Simulation summary

According to r2SCAN+rVV10, beta-SnS (uniaxially strained by -1.6% along [010]) has an a-axis length of 4.075 angstrom, a lattice constant b of 11.38 angstrom, a unit cell dimension c of 4.071 angstrom, a volumetric mass density of 5.307 g/cc, an average nearest-neighbor distance ⟨dNN⟩ of 2.568 angstrom and a shortest Sn–neighbor distance in the first coordination shell of 2.568 angstrom. When unstrained SnS (orthorhombic, Pnma) is measured, the density is 5.08 g/cm³.
At the DFT (r2SCAN) level, Mg3La3Pt2Pd (P-62m) ((0001) in-plane biaxial strain of -1%) shows an a-axis length of 7.626 angstrom, a unit cell dimension c of 4.188 angstrom, a volumetric mass density of 7.764 g/cc, an average nearest-neighbor distance ⟨dNN⟩ of 2.923 angstrom, a shortest Mg–neighbor distance in the first coordination shell of 2.759 angstrom and a longest center-to-vertex distance in the Mg coordination polyhedron of 3.478 angstrom.
According to DFT (r2SCAN), Ta4AuC2As (P-6m2) ((0001) in-plane biaxial strain of -1.6%) has an a-axis length of 3.208 angstrom, a unit cell dimension c of 12.83 angstrom, a volumetric mass density of 14.81 g/cc, an average nearest-neighbor distance ⟨dNN⟩ of 2.326 angstrom, a shortest Ta–neighbor distance in the first coordination shell of 2.169 angstrom and a longest center-to-vertex distance in the Ta coordination polyhedron of 2.208 angstrom.
According to DFT (r2SCAN), Pd2AuBi4 (R-3m) has an a-axis length of 4.602 angstrom, a unit cell dimension c of 28.76 angstrom, a volumetric mass density of 11.76 g/cc, an average nearest-neighbor distance ⟨dNN⟩ of 2.852 angstrom, a shortest Pd–neighbor distance in the first coordination shell of 2.788 angstrom and a longest center-to-vertex distance in the Pd coordination polyhedron of 3.043 angstrom.
At the DFT (r2SCAN) level, AuCu4Mg3Zn (Fmm2) shows an a-axis length of 3.752 angstrom, a lattice constant b of 12.03 angstrom, a unit cell dimension c of 11.72 angstrom, a volumetric mass density of 7.400 g/cc and an average nearest-neighbor distance ⟨dNN⟩ of 2.613 angstrom.
According to DFT (PBEsol), gamma′-Ni3Al (Pm-3m) has an a-axis length of 3.520 angstrom, a volumetric mass density of 7.732 g/cc and an average nearest-neighbor distance ⟨dNN⟩ of 2.489 angstrom. In the lab, it shows a = 3.57 Å (property table) and a density of 7.5 g/cm³.
According to HSE06+D3, Hf2TiSSe5 (P3m1) ((0001) in-plane biaxial strain of +0.5%) has an a-axis length of 3.677 angstrom, a unit cell dimension c of 18.63 angstrom, a volumetric mass density of 6.329 g/cc, an average nearest-neighbor distance ⟨dNN⟩ of 2.598 angstrom, a shortest Se–neighbor distance in the first coordination shell of 2.572 angstrom and a longest center-to-vertex distance in the Se coordination polyhedron of 2.659 angstrom.
According to DFT (r2SCAN), GaAlPSb (P-4m2) has an a-axis length of 4.104 angstrom, a unit cell dimension c of 11.64 angstrom, a volumetric mass density of 4.226 g/cc and an average nearest-neighbor distance ⟨dNN⟩ of 2.471 angstrom.
At the DFT (r2SCAN) level, Ir5Ni (Amm2) (at 4 gigapascals) shows an a-axis length of 4.351 angstrom, a lattice constant b of 2.709 angstrom, a unit cell dimension c of 13.90 angstrom, a volumetric mass density of 20.66 g/cc, an average nearest-neighbor distance ⟨dNN⟩ of 2.638 angstrom and a shortest Ir–neighbor distance in the first coordination shell of 2.617 angstrom.
At the hybrid DFT (HSE06) level, Cd4Hg2SeTe5 (Cm) (at 3 gigapascals) shows an a-axis length of 16.66 angstrom, a lattice constant b of 4.497 angstrom, a unit cell dimension c of 10.72 angstrom, a volumetric mass density of 6.736 g/cc, an average nearest-neighbor distance ⟨dNN⟩ of 2.727 angstrom and a shortest Cd–neighbor distance in the first coordination shell of 2.620 angstrom.
According to r2SCAN+rVV10, CTe2 (Pa-3) has an a-axis length of 7.508 angstrom, a volumetric mass density of 4.194 g/cc, an average nearest-neighbor distance ⟨dNN⟩ of 1.905 angstrom and a minimum nearest-neighbour distance for Te of 1.905 angstrom.
According to r2SCAN+D3(BJ), PdAgBr6 (C2/m) ((001) in-plane biaxial strain of +1.5%) has an a-axis length of 6.669 angstrom, a lattice constant b of 10.90 angstrom, a unit cell dimension c of 6.668 angstrom, a volumetric mass density of 4.940 g/cc, an average nearest-neighbor distance ⟨dNN⟩ of 2.513 angstrom and a shortest Pd–neighbor distance in the first coordination shell of 2.493 angstrom.
At the hybrid DFT (HSE06) level, Cs2Mg2KTlTe4 (Cm) shows an a-axis length of 19.99 angstrom, a lattice constant b of 4.782 angstrom, a unit cell dimension c of 9.998 angstrom, a volumetric mass density of 4.113 g/cc, an average nearest-neighbor distance ⟨dNN⟩ of 3.109 angstrom and a conventional unit cell angle β of 115.5 degrees.
According to DFT (PBEsol), LuMn6Se8 (Fm-3m) (remark: not the ground state) has an a-axis length of 11.89 angstrom, a volumetric mass density of 4.489 g/cc, an average nearest-neighbor distance ⟨dNN⟩ of 2.511 angstrom, a shortest Se–neighbor distance in the first coordination shell of 2.482 angstrom and a longest center-to-vertex distance in the Se coordination polyhedron of 2.482 angstrom.
According to rVV10, C26H17F2NO4 (P-1) has an a-axis length of 9.191 angstrom, a lattice constant b of 9.338 angstrom, a unit cell dimension c of 12.13 angstrom, a volumetric mass density of 1.526 g/cc and an average nearest-neighbor distance ⟨dNN⟩ of 1.177 angstrom. Experiment gives it a = 9.309, b = 9.593, c = 12.074 Å (single crystal, 173 K, single-crystal X-ray diffraction, on the paper's own axes).
According to DFT (r2SCAN), MgScTi4Ni6 (I4/mmm) (-0.8% uniaxial strain along [110]) has an a-axis length of 4.267 angstrom, a unit cell dimension c of 18.43 angstrom, a volumetric mass density of 6.066 g/cc, an average nearest-neighbor distance ⟨dNN⟩ of 2.548 angstrom, a shortest Ni–neighbor distance in the first coordination shell of 2.461 angstrom and a longest center-to-vertex distance in the Ni coordination polyhedron of 3.036 angstrom.